Calculated properties

Task: estimate the PBE0@PBE result for HfO2 (001) (Pbca, No. 61) (15.2 Å thick film).
Answer: ionization potential 8.8 eV

Q: What does DFT-PBE give for a 2D slab of HfSnSe4?
A: The work function is 5.8 eV.

Task: estimate the PBE0 result for YSc4N5 (C2/m, No. 12).
Answer: calculated widest gap near the Fermi level 1.675 eV and calculated gap between filled and empty levels 1.675 eV

Q: What does WC give for O substituting for N (next to 6 V) in TaV2N3 (P-6m2) (8.33% O)?
A: The density of states within about 0.4 eV of the Fermi level is 0.160 states/eV per atom.

Task: estimate the DFT-PBE result for the (10-10) surface of ScNbInC (P63mc) (8.4 Å film).
Answer: mean distance to the nearest neighbour 2.389 Å, distance between the film's outermost nuclei 7.691 Å and shortest distance between two atoms 2.085 Å

Task: estimate the DFT-PBEsol result for the Vac_Sr (q = 0) defect in SrCuSb (P63/mmc, No. 194) (24-atom cell, chemical potentials of the pure elements).
Answer: formation energy 3.5 eV

Task: estimate the PBE0@PBE result for Mg2SnO4 (010) (Pbam, No. 55) (14.7 Å thick film).
Answer: calculated band gap 5.4 eV

Task: estimate the DFT-PBE result for the Vac_Te (q = 0) defect in PdPtSTe (Pmm2, No. 25) (32-atom host supercell).
Answer: density of states within about 0.4 eV of the Fermi level 0.319 states/eV per atom

Q: What does DFT-PBE give for In substituting for Pd in Pt3PdSi2 (C222) (1 in 4)?
A: The substitution energy is 2.5 eV.

Task: estimate the DFT (r2SCAN) result for a 2D slab of TlInI2.
Answer: calculated band gap 2.6 eV

Task: estimate the HSE06@PBE result for a 2D slab of In2PBr (Pmn21, No. 31) (layer count 2) (remark: doubtful: the k-points may have missed a band edge, or a crossing of bands).
Answer: calculated smallest direct gap 1.696 eV

Task: estimate the HSEsol result for Ba2ScTaO6 (P4/mmm, No. 123).
Answer: calculated widest gap near the Fermi level 2.375 eV and calculated gap between filled and empty levels 2.375 eV
When Ba2ScTaO6 (Fm-3m) is measured, the band gap is 4.66 eV (powder, diffuse reflectance).

Q: What does HSE06@PBE give for a 2D slab of 1T-HfSe2 (P-3m1, No. 164) (layer count 4)?
A: The ionization potential is 5.9 eV.

Task: estimate the MACE-MPA-0 (machine-learned potential) result for Mg2Ag5 (001) (C2/m, No. 12) (19.8 Å thick film).
Answer: surface energy 0.9 J/m²

Task: estimate the PBE+D3 result for the Vac_N (q = 0) defect (site 1 of 2) in beta-Sn3N4 (28-site supercell, μ_Sn at the Sn-rich limit).
Answer: formation energy 1.2 eV

Q: What does MACE-MPA-0+D3(BJ) (machine-learned potential) give for 3R-LaCuO2 (10-10) (6.7 Å thick film)?
A: The surface energy is 1.4 J/m².

Task: estimate the HSE03 result for a (100) film of ZrO2 (about 9 Å thick).
Answer: calculated smallest direct gap 4.255 eV

Q: What does HSE06@PBE give for a 2D slab of WMoS4 (Pmma, No. 51) (number of layers: 1)?
A: The ionization potential is 6.0 eV.

Q: What does DFT (LDA) give for CuNi3Al4 (Im-3m, No. 229)?
A: The volume is 12 Å³ per atom.

Q: What does DFT (r2SCAN) give for HfCoNiSi2 (100) (I-4m2, No. 119) (3.7 Å thick film) (remark: doubtful: the cells may differ in a second way, such as a distortion that only some of them made, so their differences needn't come from the stated change)?
A: The work function is 4.4 eV.

Q: What does PBE+D3(BJ) give for a 2D slab of TiSeTe (P3m1, No. 156) (layer count 3)?
A: The cleavage energy is 0.6 J/m².

Q: What does DFT (r2SCAN) give for Mn4Fe8CoNi3 (I4mm, No. 107)?
A: The volume is 12 Å³ per atom.

Task: estimate the PBE+D4+U result for LaCuOSe (100) (P4/nmm, No. 129) (4.0 Å thick film) (remark: doubtful: it includes the strain energy of another functional's geometry).
Answer: surface energy 0.9 J/m²

Q: What does DFT (r2SCAN) give for the Va_Ta (q = 0) defect in C15 TaV2 (Fd-3m, No. 227) (24-site supercell, μ_Ta at the Ta-rich limit)?
A: The formation energy is 5.8 eV.

Q: What does SevenNet-0 (machine-learned potential) give for Ge (110) (Ia-3, No. 206) (film thickness: 5.0 Å, termination: H)?
A: The surface energy relative to the bulk and H2 molecules is 0.092 J/m².

Q: What does vdW-DF-cx give for vacancy-ordered double perovskite Cs2SnCl6 (110) (14.6 Å thick film) (remark: doubtful: it includes the strain energy of another functional's geometry)?
A: The surface energy is 0.2 J/m².

Q: What does DFT-PBE give for CoCuAl2 (Cmmm, No. 65) (remark: doubtful)?
A: The density of states within about 0.4 eV of the Fermi level is 0.602 states/eV per atom.

Q: What does r2SCAN0 give for the P_Al (q = 0) defect in wurtzite AlP (36-atom host supercell)?
A: The calculated gap between filled and empty levels is 1.828 eV.

Q: What does DFT (r2SCAN) give for ZrCuSiAs (P4/nmm, No. 129)?
A: The density of states within about 0.4 eV of the Fermi level is 0.183 states/eV per atom.

Task: estimate the DFT-PBE result for the (010) surface of GeSiO4 (Cmmm) (9.3 Å film).
Answer: electron affinity 5.7 eV

Q: What does HSE06@PBE give for a 2D slab of SnSSe (C2/m, No. 12) (number of layers: 1)?
A: The calculated smallest direct gap is 1.640 eV.

Task: estimate the DFT (r2SCAN) result for the Ag_Cu defect (site 3 of 3) in eta2-AlCu (C2/m, No. 12) (1/15 substitution).
Answer: substitution energy 0.8 eV